Computed values

At the r²SCAN+D3(BJ)-ATM level, yttrium hypocarbide electride (-0.8% (0001) biaxial strain) shows a volume of 22.6 Å³ per atom. In the lab, unstrained Y2C (R-3m) shows a volume of 22.71 Å³/atom (diffraction).